Experiment gives Si3N4 (Fd-3m) a band gap of 4.8 eV (c (cubic)). According to HSE06@PBE, γ-trisilicon tetranitride has a calculated minimum direct band gap of 4.657 eV. At the PBE level, RhCo (P-6m2) shows a bulk modulus B of 217 GPa. According to LDA, BiO3Ru (Pm-3m) has a density of electronic states g(E) within roughly 0.2 eV on either side of the Fermi level of 0.835 states/eV per atom, a spin polarization near the Fermi level of -27.28 % and a maximum spin magnetic moment on a single atom of 0.440 μB. At the PBEsol level, HgLi4PbRh2 (R3m) shows a calculated density of 8.586 g/cm³, an average nearest-neighbor distance of 2.668 Å, a unit cell dimension a of 4.441 Å, a lattice parameter c of 21.79 Å and a mean Hg-site bond distance (CN = 8) of 2.709 Å. According to PBE, As2Ga3In2P3 (Cm) (under biaxial strain of -2.25% in the (100) plane) has a unit cell dimension a of 13.56 Å, a b-axis length of 3.996 Å, a lattice parameter c of 9.763 Å, a calculated density of 4.841 g/cm³, an average nearest-neighbor distance of 2.416 Å and a minimum first-shell distance around As of 2.453 Å. Experimentally, Pb2Pd (I4/mcm) at ambient pressure has a volume of 22.95 Å³/atom (diffraction). According to r2SCAN, Pb2Pd (I4/mcm) (under 0.5 GPa) has a volume per atom of 23.3 Å^3/atom. According to PET-OMat-S (machine-learned potential), AlCoNiPt (Pmmm) (+1% uniaxial strain parallel to [001]) has a volume per atom of 12.7 Å^3/atom. According to PBE, CrDySi2Sm (C2/m) has a formation energy of -0.55 eV atom⁻¹. When CrAs (zincblende, F-43m) is measured, the saturation moment per atom is 1.5 μB (film, 300 K, epitaxial on GaAs(001), field in plane, SQUID magnetometry). According to PBEsol, NiAs-type chromium monoarsenide has a magnetization M of 1.12 μB/atom. As measured, BaSrTi2O6 (alloy, Pm-3m) has a smallest direct gap of 3.96 eV (film, optical transmittance). At the PBE level, BaSrTi2O6 (Fm-3m) (-3% biaxial strain in the (001) plane) shows a calculated minimum direct band gap of 1.761 eV. At the MACE-MPA-0 (machine-learned potential) level, Ge2PbSi (P3m1) shows a frequency of the lowest Γ-point optical mode (negative values denote imaginary frequencies) of 22.84 cm⁻¹. At the PBE level, ZrSe2 (zirconium(IV) selenide) (P4_2/nmc) shows a volume per atom of 24.4 Å^3/atom. At the PBE level, CsInSeTe (Fmmm) shows an effective mass of electrons of 0.41 m_e. At the PBE level, GeSiO4 (C2) (-1.6% biaxial strain in the (001) plane) shows an effective mass of electrons of 0.59 m_e. At the LDA level, BaO6SrZr2 (Pmm2) (-2.4% uniaxial strain parallel to [001]) shows a unit cell dimension a of 4.144 Å, a b-axis length of 8.285 Å, a lattice parameter c of 4.046 Å, a calculated density of 6.018 g/cm³, an average nearest-neighbor distance of 2.213 Å and a minimum first-shell distance around Zr of 2.023 Å. At the r2SCAN level, B2C3Th3 (P2/m) (ε = +2% along [001], all other strain components zero) shows a density of electronic states g(E) within roughly 0.2 eV on either side of the Fermi level of 0.310 states/eV per atom, an energy relative to the unstrained structure of 6.875 meV per atom and a longitudinal stress in uniaxial tension (+) or compression (−) of 6.615 GPa.